Calculated properties

HSE06+D3 predicts that C₄H₆N₂S₂Sn (Pmmn) has a volume per atom of 14 Å3/atom. Measurements on C4H6N2S2Sn (Pmmn) find a volume of 13.92 Å³/atom (174 K, diffraction). r²SCAN+D4 predicts that hexagonal HgO (under biaxial strain of +1.5% in the (101̄0) plane, other dimensions fixed) has a calculated bandgap energy of 1.8 eV. When unstrained HgO (montroydite, Pnma) is measured, the band gap is 1.9 eV. r2SCAN predicts that CaHfN2 (R-3m) (P2/m order) has an energy relative to the ordered R3̄m structure of -0.001 meV atom⁻¹. r2SCAN gives Pb₃Au₂Zn₂P₄ (P3̄m1) a reflectance at 589 nm of 53.30 %, a n at 589 nm of 4.430, a k (589 nm) of 2.908, a n at 193 nm of 1.092 and a k (193 nm) of 2.062. HSE06 gives Ag₃PS₄ (I4̄2m) (biaxially strained by -3% in the (001) plane) a calculated minimum direct energy gap of 2.591 eV, an energy difference ΔE with respect to the unstrained lattice of 6.635 meV atom⁻¹ and an avg. in-plane stress (+ = tension) of -1.614 GPa. In the lab, unstrained Ag3PS4 (Pmn21) shows a band gap of 2.43 eV (powder, diffuse reflectance). BLYP predicts that Ta2W7 (P-3m1) (on the lattice of V2W7) has a near-Fermi-level density of states (DOS, window half-width ≈ 0.2 eV) of 0.400 states/eV per atom. PET-MAD-S 1.6 (machine-learned potential) predicts that ε1-Cu₃Ge (biaxially strained by +2% in the (001) plane) has an energy difference ΔE with respect to the unstrained lattice of 5.237 meV atom⁻¹ and an avg. in-plane stress (+ = tension) of 3.246 GPa. PBEsol gives In6NSb5 (Pmmm) a near-Fermi-level density of states (DOS, window half-width ≈ 0.4 eV) of 0.521 states/eV per atom. MACE-MPA-0 (machine-learned potential) predicts that Ti₅WNi₄ (P4/mmm) has a bulk modulus B of 144 GPa. r2SCAN gives CuBSi₄N₄ (P4̄3m) a volume per atom of 25 Å3/atom. WC predicts that ordered RhAl₀.₆₂₅Ga₀.₃₇₅ (R3) (remark: doubtful: it includes the strain energy of another functional's geometry) has a ΔEf of -0.8 eV/atom. PBEsol predicts that Mg2Sc2O5 (P63/mmc) (-1.5% uniaxial strain along [1-100]) has an energy difference ΔE with respect to the unstrained lattice of 1.291 meV atom⁻¹ and a σ_uniaxial (tensile > 0) of -2.072 GPa. PBEsol gives ordered Mg₀.₄Zn₀.₆S (Imm2) (+0.5% strain applied along the [010] axis) a CBM effective mass of 0.20 m₀. HSE06 predicts that Mn₆Te₅S (R3) (+1.6% strain applied along the [112̄0] axis) has a unit cell dimension a of 7.066 angstrom, a unit cell dimension c of 19.72 angstrom, a theoretical density of 5.779 g/cm³, a nearest-neighbor distance averaged over all atoms of 2.774 angstrom, a shortest Te nearest-neighbour distance of 2.832 angstrom and a maximum first-shell Te–neighbour separation r_max of 3.077 angstrom. r²SCAN+rVV10 predicts that ZrTiSi₃ (Cmmm) has a calculated bandgap energy of 0.0 eV. r2SCAN predicts that ErCoC (P4₂/mmc) (-0.8% strain applied along the [100] axis) has a near-Fermi-level density of states (DOS, window half-width ≈ 0.2 eV) of 0.543 states/eV per atom, a spin polarisation of the electronic states near the Fermi level of -41.76 % and a highest spin magnetic moment among all atomic sites of 2.914 Bohr magnetons. r2SCAN gives Ta4V (I4/m) a theoretical density of 14.94 g/cm³, a nearest-neighbor distance averaged over all atoms of 2.753 angstrom, a unit cell dimension a of 7.279 angstrom, a unit cell dimension c of 3.250 angstrom and a ⟨d⟩ from the V site to its 8 NNs of 2.753 angstrom. HSE06 gives thoreaulite (Ta₂SnO₆) (+1% strain applied along the [010] axis) a maximum first-shell Ta–neighbour separation r_max of 2.144 angstrom and a mean transverse strain ε_trans of -0.339 %. optB88-vdW gives Ti₂Fe₃Al (P4/mmm) (+1% strain applied along the [001] axis) a near-Fermi-level density of states (DOS, window half-width ≈ 0.2 eV) of 0.898 states/eV per atom. optB88-vdW gives Cd₄MgHgSe₄Te₂ (Pmm2) a calculated bandgap energy of 0.2 eV. r2SCAN gives Mg₃Hg₃S₄Te₂ (P3m1) a theoretical density of 5.351 g/cm³, a nearest-neighbor distance averaged over all atoms of 2.568 angstrom, a unit cell dimension a of 4.266 angstrom, a unit cell dimension c of 20.83 angstrom and a ⟨d⟩ from the Mg site to its 4 NNs of 2.571 angstrom. r²SCAN+D3(BJ)-ATM predicts that C2H3N (P21/c) has a CBM effective mass of 2.08 m₀. HSE06 predicts that ScAl3N4 (R3m) (-2.25% biaxial strain in the (11-20) plane, other dimensions held) has a calculated bandgap energy of 4.2 eV. r2SCAN predicts that Au₆Cu₅ (Immm) (remark: doubtful) has a unit cell dimension a of 4.044 angstrom and a unit cell dimension c of 12.03 angstrom. PBEsol predicts that TiNi₅ (Cmmm) (biaxially strained by -0.75% in the (001) plane) has a near-Fermi-level density of states (DOS, window half-width ≈ 0.2 eV) of 1.022 states/eV per atom, an energy difference ΔE with respect to the unstrained lattice of 1.011 meV atom⁻¹ and an avg. in-plane stress (+ = tension) of -2.057 GPa. HSE06+BSE gives NaTaF₆ (Fm3̄m) (biaxially strained by +2% in the (111) plane) an exciton binding energy (lowest direct state) of 4.632 eV, an energy of the lowest optically active exciton of 5.267 eV and a n at 589 nm including e–h interaction of 1.443. r2SCAN predicts that SrSc₂O₄ (C2/m) (remark: doubtful) has a hole effective mass mh* harmonically averaged over directions of 3.094 m₀. PET-OMAD-S (machine-learned potential) gives VZrInAl (P4mm) a bulk modulus B of 115 GPa. r²SCAN+D3(BJ) gives C5H13N3O3 (P-1) (-1% biaxial strain in the (001) plane) a calculated minimum direct energy gap of 4.222 eV. PBEsol predicts that MnNiGa₄ (P4/mmm) (in the unit cell of MnNiSi₄) has a near-Fermi-level density of states (DOS, window half-width ≈ 0.2 eV) of 0.423 states/eV per atom, a spin polarisation of the electronic states near the Fermi level of -13.62 % and a highest spin magnetic moment among all atomic sites of 1.841 Bohr magnetons. HSE06 gives La₂NiAlO₆ (R3̄) (remark: doubtful: the run may have ended in a false, metastable or unconverged electronic or spin state) a calculated bandgap energy of 0.0 eV. PBEsol+DMFT predicts that CrMoF₆ (R3̄) has a largest paramagnetic-state d-shell local moment at long times of 2.944 Bohr magnetons and a maximum instantaneous local moment of a d shell of 3.012 Bohr magnetons.